CoFe3Sc2 (P63/mmc, hexagonal) by PBE => mean atomic volume 14.1 Å^3/atom
Be2CsF5 (P31m, trigonal) by HSE06 => mean atomic volume 15.8 Å^3/atom; vs observed: Be2CsF5 (P4132): volume 15.62 Å³/atom (diffraction)
BeGa2Ir2Nb2 (I-42d, tetragonal) by PBE => mean atomic volume 15.9 Å^3/atom
Bi4I3Ir (C2/m, monoclinic) by r2SCAN+rVV10 => mean atomic volume 35.5 Å^3/atom